We ran PBEsol on NiAs-type VP [P63/mmc] (started as NiAs type) and found that its ab-plane electron-phonon resistivity at room temperature is 37.64 uOhm cm, its 300 K lattice-scattering resistivity along c is 22.34 uOhm cm, its electron-phonon coupling parameter is 0.329 and its mean free path l_e of conduction electrons at room temperature is 5.237 nm.

When PbCdCu2STe3 [Cm, #8] is calculated with BEEF-vdW, the formation energy from the elements is -0.21 eV per atom.

In the lab, HfTaNb (alloy, Im-3m) shows a Debye temperature of 189 K (calorimetric, relaxation calorimetry). We ran PET-OMat-S (machine-learned potential) on HfTaNb [P3m1] and found that its C44 is 43.68 GPa, its ν_VRH is 0.366, its longitudinal sound speed in the polycrystalline material is 3.894 km s⁻¹, its transverse sound velocity v_t of the polycrystalline aggregate is 1.789 km s⁻¹ and its Debye temperature (elastic) is 223.0 K.

When Ti4MoWAl6 [C2/m] is calculated with HSE06 (remark: without LO-TO splitting), the highest optical phonon frequency at Γ is 360 1/cm.

When CuRuNbMo [P2/m, #10] (keeping the TaNbRuCu lattice) is calculated with WC, the N(E) within ~0.2 eV of E_F is 0.844 states/eV per atom, the ⟨v_F⟩ is 3.979 10⁵ m/s, the unscreened plasma energy averaged over polarisation directions is 5.528 eV and the ρ × λ (directional average) is 8.072 10⁻¹⁶ Ω m².

We ran PET-OMat-S (machine-learned potential) on VTa2GeSi5 [C2, #5] and found that its formation energy from the elements is -0.40 eV per atom.

We ran r²SCAN on La2AsSe [P4/mmm, #123] and found that its lowest ω_opt(Γ) (< 0 if imaginary) is 77.39 1/cm.

When ZnMoNbTi [P4mm, #99] (-3% [001] uniaxial strain) is calculated with rVV10, the N(E) within ~0.2 eV of E_F is 0.840 states/eV per atom, the ⟨v_F⟩ is 2.812 10⁵ m/s, the strain energy per atom is 8.069 meV per atom and the uniaxial stress (tension positive) is -5.148 GPa.

When InSbCl6 [P312, #149] is calculated with vdW-DF-cx (remark: without LO-TO splitting), the highest optical phonon frequency at Γ is 265 1/cm.

When ordered AgBa0.5Sr0.5Sb [P-4m2, #115] is calculated with HSE06, the computed direct band gap is 1.161 eV and the hole effective mass (harmonic mean over directions) is 0.358 m_e.

We ran r²SCAN0 on ZrSc2CaO6 [R3, #146] (+2.4% [11-20]/[0001] shear strain) and found that its computed band gap E_g is 7.23 eV.

When La2Ir2Ni [Immm] is calculated with HSE06, the lowest ω_opt(Γ) (< 0 if imaginary) is 66.25 1/cm.